Computed values

Compound & Space group & System & Functional & Result & experiment \\
\hline
Tl$_{3}$GeF$_{7}$ & P4/mbm & under biaxial strain of +1.6% in the (001) plane & PBE+rVV10L & calculated band gap E$_{g}$ 3.5 eV & - \\
Hg$_{2}$STe & P3m1 & uniaxially strained by +1% along [0001] & PET-OMat-S (machine-learned potential) & atomic volume 32 Å3/atom & - \\
gahnite (Al$_{2}$ZnO$_{4}$) & - & under biaxial strain of -1.5% in the (001) plane & DFT-PBE & atomic volume 10 Å3/atom & unstrained Al2ZnO4 (Fd-3m): volume 9.46 Å³/atom (diffraction) \\
ReTi$_3$S$_5$Se$_3$ & P3m1, No. 156 & on the lattice of Mo3ReS5Se3 & vdW-DF-cx & average DOS within approximately ±0.4 eV of the Fermi level 0.567 states/eV per atom; maximum site-projected spin moment 0.000 μB & - \\